Simulation summary

SevenNet-0+D3(BJ) (machine-learned potential) gives Ga2BAs2Sb (No. 44) a bulk elastic modulus of 77 GPa.
PET-OMAD-S (machine-learned potential) predicts that Li2BaP2 (Fmmm) has a bulk elastic modulus of 42 GPa.
PET-OMat-S+D3(BJ) (machine-learned potential) predicts that Mg3CdTi4N8 (P1) has a bulk elastic modulus of 142 GPa.
MACE-MPA-0 (machine-learned potential) predicts that V3Se3S (No. 8) (remark: doubtful: it relaxed to a cell whose proportions differ from the given one's by over 8%) has a bulk elastic modulus of 64 GPa.
MACE-MPA-0 (machine-learned potential) predicts that W2NiIr3Co2 (No. 6) has a bulk elastic modulus of 332 GPa.
PBEsol predicts that Cu8Al3 (C2/m) has a bulk elastic modulus of 151 GPa.
PBEsol predicts that Ga2AlAs3 (No. 5) has a bulk elastic modulus of 70 GPa.
PBEsol predicts that wolframite-type FeMoO4 (P2/c) has a bulk elastic modulus of 175 GPa.
MACE-MPA-0 (machine-learned potential) predicts that PdAu7 (No. 225) has a bulk elastic modulus of 140 GPa.
MACE-MPA-0 (machine-learned potential) predicts that Sc6ZnCd4Si (Amm2) has a bulk elastic modulus of 64 GPa.
r2SCAN predicts that Cs3Ag3As2 (No. 166) has a bulk elastic modulus of 21 GPa.
SevenNet-0 (machine-learned potential) predicts that In2Ga4P5As (No. 156) has a bulk elastic modulus of 65 GPa.
MACE-MPA-0 (machine-learned potential) predicts that Cu3NiV4O14 (No. 1) has a bulk elastic modulus of 54 GPa.
PBEsol gives Th2NAsO (P2/m) a bulk elastic modulus of 138 GPa.
r2SCAN+D3(BJ) predicts that Li2IrI5Br (No. 8) has a bulk elastic modulus of 17 GPa.
optPBE-vdW predicts that MgCu2SiS2Se2 (Fmm2) has a bulk elastic modulus of 64 GPa.
PBEsol predicts that FrNa2AsS4 (No. 121) has a bulk elastic modulus of 23 GPa.
r2SCAN gives Na3FeSiCO7 (No. 11) (remark: not the ground state) a bulk elastic modulus of 77 GPa.
PBEsol gives NiAuBi3 (No. 11) a bulk elastic modulus of 61 GPa.
PET-MAD-S 1.6 (machine-learned potential) gives GaF3 (R-3m) a bulk elastic modulus of 128 GPa. When GaF3 (R-3c) is measured, the bulk modulus is 28 GPa (powder, angle-dispersive X-ray diffraction up to 10 GPa).
PBEsol gives BaSrSnTiO6 (F-43m) a bulk elastic modulus of 168 GPa.
PBEsol predicts that Cd3HgS2Se2 (No. 160) has a bulk elastic modulus of 56 GPa.
MACE-MPA-0 (machine-learned potential) predicts that CaZnSbH (No. 160) has a bulk elastic modulus of 43 GPa.
r2SCAN predicts that α-RbN3 has a bulk elastic modulus of 23 GPa. In experiments on it, the bulk modulus is 24 GPa.
PET-OMat-S (machine-learned potential) gives Mg4IrPtAl2 (No. 187) a bulk elastic modulus of 91 GPa.
PBEsol predicts that Sc4BBi2 (No. 139) has a bulk elastic modulus of 71 GPa.
MACE-MPA-0 (machine-learned potential) gives K5PtAuO2 (No. 123) a bulk elastic modulus of 20 GPa.
PBEsol predicts that Zr3Pt2PdAlIn2 (No. 38) has a bulk elastic modulus of 151 GPa.
rVV10 predicts that ZrNb2Te6 (No. 12) has a bulk elastic modulus of 36 GPa.
SevenNet-l3i5 (machine-learned potential) predicts that Co2Pt4AuCu (No. 99) has a bulk elastic modulus of 177 GPa.
PBEsol+D3(BJ) predicts that Ba4SeTe3 (No. 65) has a bulk elastic modulus of 37 GPa.
SevenNet-0 (machine-learned potential) predicts that RbKC2O2 (No. 63) has a bulk elastic modulus of 17 GPa.